Calculated properties

formula  symmetry  case  method  volume [Å³ per atom]  experiment
Na2O3Ti  Immm, orthorhombic  -  PBEsol  10.6  -
TaW2MoN4  P3m1  -  PBEsol  11.9  -
Co2Fe3Mn  P-3m1, trigonal  under biaxial strain of +1% in the (10-10) plane  PBEsol  11.1  -
KBiHfTiO6  F-43m  -  MACE-MPA-0+D3(BJ) (machine-learned potential)  12.8  -
AuCuLi  Imma, orthorhombic  -  PBEsol  15.7  -
As2Cl2Li3Nb  Fmm2, orthorhombic  at a pressure of 3 GPa  PBEsol  16.8  -
Li3Cr2Zn3  P4mm  -  PBE  15.8  -
GeSiW  Cm, monoclinic  ε_[100] = -1.2%, uniaxial  PBEsol  14.1  -
Mo3ReS8  Imm2, orthorhombic  under biaxial strain of -1.5% in the (010) plane  vdW-DF  19.5  -
Ni2PdPtSi4  Pm, monoclinic  under biaxial strain of -1% in the (100) plane  CHGNet 0.3.0 (machine-learned potential)  13.6  -
AgCuO  Cmme, orthorhombic  at a pressure of 5 GPa  PBEsol  13.0  -
Mg2O3Zn  C2/m, monoclinic  C2/m chemical order, 44% hetero-pairs  MACE-MPA-0 (machine-learned potential)  9.8  -
L12 Pt3Ag  Pm-3m  +0.5% biaxial strain in the (110) plane  PBEsol  15.4  unstrained Pt3Ag (Pm-3m): volume 14.83 Å³/atom (diffraction)
Au2AgSb  P-6m2  -  PBE+D3(BJ)  21.7  -
C2MoW  Pmm2, orthorhombic  ε_[010] = -1.6%, uniaxial  r2SCAN  10.3  -
Mg3PbS4  R3m, rhombohedral  -  PBE  25.8  -
NbS7SeW3  P3m1, trigonal  ε_[11-20] = +0.8%, uniaxial  rev-vdW-DF2  18.7  -
Al3AsBi3In  Cm, monoclinic  -  PBEsol  30.7  -
Al2O6SnSr  I-42m, tetragonal  at a pressure of 6 GPa  r2SCAN  10.0  -
Al2GaP3  P3m1, trigonal  -  r2SCAN  20.5  -
Al2CoNi  P4/mmm, tetragonal  under biaxial strain of -1.2% in the (100) plane  PET-OMAD-S (machine-learned potential)  11.4  -
MoNbPt4Si6  Pm, monoclinic  -  LAK  15.4  -
HfO8Ti2V  Cmm2, orthorhombic  -  PET-OMat-S (machine-learned potential)  11.1  -
AlAs  Pa-3  -  PBE  21.7  AlAs (F-43m): volume 22.67 Å³/atom (diffraction)
Ag8Cr2Cu3O10  Cm, monoclinic  -  PBE+U  14.8  -
phenacite-type Ge3N4  -  -  PET-OMat-S+D3(BJ) (machine-learned potential)  12.5  -
CK  I4_1/acd, tetragonal  -  MACE-MPA-0 (machine-learned potential)  26.2  volume 26.00 Å³/atom (diffraction)
B3Fe17Sm2  R-3m, rhombohedral  -  PBE  12.6  -
ilmenite-type NaNbO3  R-3  -  r2SCAN  12.8  volume 12.83 Å³/atom (diffraction)
Ag  -  at a pressure of 1.5 GPa  EAM (force field)  16.9  Ag (Fm-3m) at ambient pressure: volume 17.05 Å³/atom (293 K, diffraction)
InS2Tl-III  -  -  SevenNet-0 (machine-learned potential)  24.8  volume 23.63 Å³/atom (diffraction)
Cd3SeTe2  P3m1, trigonal  -  PET-MAD-S 1.6 (machine-learned potential)  33.1  -